DFT results

Experiment gives unstrained WN2 (R-3m) a volume of 13.18 Å³/atom (diffraction). Calculations on WN₂ [No. 194] ([0001] axis strained uniaxially by +2.4%) with DFT (PBE) yield an atomic volume of 10 Å³/atom.

Calculations on MgLaAlO₄ [No. 107] with r2SCAN meta-GGA yield an atomic volume of 12 Å³/atom.